DFT results

When Al6BAs7 in R3m (on the lattice of Al6BP7) is calculated with PBEsol, the calculated smallest direct gap is 0.596 eV. We ran BLYP on B3 beryllium monosulfide ((110) plane strained biaxially by +1%) and found that its calculated smallest direct gap is 5.590 eV. We ran LDA on Al2O3 (aluminum(III) oxide) in Cmc2_1 and found that its calculated smallest direct gap is 4.203 eV. Experimentally, Al2O3 (R-3c) has a band gap of 9.0 eV. We ran BLYP on Rb2MgI4 in I4/mmm (on the lattice of Cs2MgI4) and found that its calculated smallest direct gap is 2.574 eV. We ran vdW-DF-cx on BaSrHf3O8 in Cm and found that its calculated smallest direct gap is 4.353 eV. When Hg3Zn2Se5 in Imm2 is calculated with B3LYP, the calculated smallest direct gap is 0.824 eV. When BaMgAsF in P4/nmm is calculated with DSH, the calculated smallest direct gap is 2.661 eV. When LiAuH2 in R-3m (+1.5% uniaxial strain along [0001]) is calculated with B1WC, the calculated smallest direct gap is 1.276 eV. When Ba4Hf3O10 in I4/mmm (at 4 GPa) is calculated with r²SCAN0, the calculated smallest direct gap is 6.444 eV. We ran PBEsol on Na2AuPO4 in I-42m (at the lattice parameters of Na2AgPO4) and found that its calculated smallest direct gap is 1.296 eV. When In4Al2AsSb5 in P3m1 (-1% biaxial strain in the (0001) plane) is calculated with r2SCAN (remark: doubtful: the gap is so narrow that the bands may be crossed or inverted), the calculated smallest direct gap is 0.024 eV. We ran PBEsol on TlHGeF6 in P1 (at the lattice parameters of TlHSnF6) (remark: doubtful) and found that its calculated smallest direct gap is 5.112 eV.